Within GGA-PBEsol, RuRh3 (Pmmm) (remark: without LO-TO splitting) is found to have a maximum zone-center phonon frequency (no LO-TO splitting) of 236 cm⁻¹.
Pt1 Rh1 Sn1 Zn1 (Pmmm, No. 47) was studied in HSE (remark: without LO-TO splitting), where its maximum zone-center phonon frequency (no LO-TO splitting) equals 208 cm⁻¹.
C1 Cd1 N2 (R-3m, No. 166) was studied in r²SCAN (remark: without LO-TO splitting), where its maximum zone-center phonon frequency (no LO-TO splitting) equals 2042 cm⁻¹.
Within MACE-MPA-0 (machine-learned potential), In1 Li1 S2 (R-3m, No. 166) (remark: without LO-TO splitting) is found to have a maximum zone-center phonon frequency (no LO-TO splitting) of 288 cm⁻¹. Measurements on In1 Li1 S2 (Pna21) find a highest zone-centre phonon of 400 cm⁻¹ (at room temperature, by infrared reflectivity, on a single crystal).
Within MACE-MPA-0 (machine-learned potential), Al1 Ga4 Sb5 (Imm2, No. 44) (applied [001]–[010] shear of +6.75%) (remark: without LO-TO splitting) is found to have a maximum zone-center phonon frequency (no LO-TO splitting) of 291 cm⁻¹.
Within MACE-MPA-0+D3(BJ) (machine-learned potential), β-HgI2 (P = 2 GPa) (remark: doubtful; without LO-TO splitting) is found to have a maximum zone-center phonon frequency (no LO-TO splitting) of 123 cm⁻¹. In the lab, HgI2 (red, P42/nmc) at ambient pressure shows a highest zone-centre phonon of 144 cm⁻¹ (single crystal, B1g mode; some weaker modes not observed, Raman).
Within GGA-PBEsol, In4GaP2Sb3 (R3m) (+0.8% biaxial strain in the (0001) plane) (remark: without LO-TO splitting) is found to have a maximum zone-center phonon frequency (no LO-TO splitting) of 304 cm⁻¹.
Cu3 Si1 (Pm-3m, No. 221) (constrained to the Cu3Ge lattice) was studied in optB88-vdW (remark: without LO-TO splitting), where its maximum zone-center phonon frequency (no LO-TO splitting) equals 212 cm⁻¹.
Within vdW-DF2, Al1 Cl3 (R-3, No. 148) (P = 1.5 GPa) (remark: without LO-TO splitting) is found to have a maximum zone-center phonon frequency (no LO-TO splitting) of 412 cm⁻¹.
Within r²SCAN, Al3 As3 In2 P2 (R3m, No. 160) (remark: without LO-TO splitting) is found to have a maximum zone-center phonon frequency (no LO-TO splitting) of 450 cm⁻¹.
Ca1 Cu1 Ga2 Si1 (Imm2, No. 44) was studied in GGA-PBEsol (remark: without LO-TO splitting), where its maximum zone-center phonon frequency (no LO-TO splitting) equals 360 cm⁻¹.
Within r2SCAN+D3(BJ)-ATM, CaS3 (Aea2) (-2.25% biaxial strain in the (001) plane, other dimensions held) (remark: without LO-TO splitting) is found to have a maximum zone-center phonon frequency (no LO-TO splitting) of 502 cm⁻¹.
Ag2 Al1 Pd2 (I4/mmm, No. 139) (applied [100]–[001] shear of +3%) was studied in PET-OMat-S (machine-learned potential) (remark: without LO-TO splitting), where its maximum zone-center phonon frequency (no LO-TO splitting) equals 309 cm⁻¹.
Within PET-OMat-S (machine-learned potential), Ga2 In1 P3 (I-4m2, No. 119) (+1.2% (001) biaxial strain) (remark: without LO-TO splitting) is found to have a maximum zone-center phonon frequency (no LO-TO splitting) of 339 cm⁻¹.
Within r²SCAN, Cd1 I6 Rh1 Tl1 (P312, No. 149) (remark: without LO-TO splitting) is found to have a maximum zone-center phonon frequency (no LO-TO splitting) of 194 cm⁻¹.
Sc4Se3SCl4 (Fmm2) was studied in rVV10 (remark: without LO-TO splitting), where its maximum zone-center phonon frequency (no LO-TO splitting) equals 312 cm⁻¹.